| Formula | Symmetry | Case | Method | Remark | Result | observed |
|---|---|---|---|---|---|---|
| monoclinic Hf₃TiS₈ | #10 | under biaxial strain of -0.75% in the (001) plane | PBE+D3(BJ) | - | a-axis lattice constant 6.092 Å; b 3.522 Å; unit-cell parameter c 11.43 Å; ρ_calc 5.687 g/cc; average nearest-neighbour interatomic distance 2.487 Å; shortest bond length from Hf to its first coordination sphere 2.518 Å | - |
| MgCd2ZnS4 | P3m1 | P3m1 order with 20% unlike pairs | MACE-MPA-0 (machine-learned potential) | - | energy per atom referenced to the P3m1-ordered phase with 40% unlike pairs -1.079 meV/atom | - |
| tetragonal BaAl₂TiO₆ | #123 | - | rigid-ion Morse (force field) | without LO-TO splitting | highest optical phonon frequency at Γ 856 cm-1 | - |
| magnetite (Fe₃O₄) | #227 | under 2 GPa | PET-OMat-S (machine-learned potential) | - | V/N 11 Å3/atom | Fe3O4 (Fd-3m) at ambient pressure: volume = 10.56 Å³/atom (diffraction) |
| HfTi5N6 | P2/m | -2.4% biaxial strain in the (001) plane | PBEsol | - | V/N 9 Å3/atom | - |
| trigonal Sn₃SSe₅ | #156 | under biaxial strain of -1% in the (0001) plane | PBE+D3(BJ) | - | computed bandgap energy 0.5 eV | unstrained Sn3SSe5 (alloy, P-3m1): optical gap = 1.41 eV (300 K, piezoreflectance) |
| TiWO5 | Pmm2 | - | LDA | - | computed bandgap energy 0.2 eV | - |
| SrCuO2 | Cmcm | -1.5% biaxial strain in the (001) plane | r²SCAN | - | computed bandgap energy 0.0 eV | SrCuO2 (Cmcm): optical gap = 1.42 eV (roughly, for light polarised along the Cu–O chains, at 300 K, by optical absorption and photoreflectance, on a single crystal) |
| trigonal Al₃PAs₂ | #156 | under biaxial strain of +1.2% in the (0001) plane | PET-OMAD-S (machine-learned potential) | - | V/N 22 Å3/atom | - |
| monoclinic Si₂GeP₄ | #11 | - | RPBE | doubtful: it includes the strain energy of another functional's geometry | formation enthalpy 0.2 eV/atom | - |
| hexagonal SiIrGe | #194 | - | PET-MAD-S 1.6 (machine-learned potential) | - | formation enthalpy 0.6 eV/atom | - |
| orthorhombic InAlPSb | #25 | uniaxial strain ε = -1% along [001] | LDA | without LO-TO splitting | highest optical phonon frequency at Γ 374 cm-1 | - |
| orthorhombic AlBP₂ | #51 | - | PW91 | - | near-Fermi-level density of states (DOS, window half-width ≈ 0.2 eV) 0.035 states/eV per atom | - |
| monoclinic Hf₂SnGeO₈ | #3 | - | PET-OMat-S (machine-learned potential) | - | isotropic shear modulus μ (Hill approximation) 51.94 GPa; isotropic Young's modulus in the Voigt–Reuss–Hill (VRH) scheme 141.0 GPa; Poisson's ratio ν_H in the Hill approximation 0.357; polycrystalline P-wave velocity 5.775 km/s; transverse elastic wave velocity in the polycrystal 2.720 km/s; θ_D from elastic constants 384.4 K | - |
| hexagonal CrWN₂ | #187 | under biaxial strain of -1.5% in the (0001) plane | revPBE | - | computed bandgap energy 0.0 eV | - |
| hexagonal WMoS₂Se₂ | #187 | - | GFN1-xTB (tight binding) | - | elastic stiffness c13 11.89 GPa; elastic stiffness c33 78.12 GPa; elastic stiffness c44 9.31 GPa; Poisson's ratio ν_H in the Hill approximation 0.266 | - |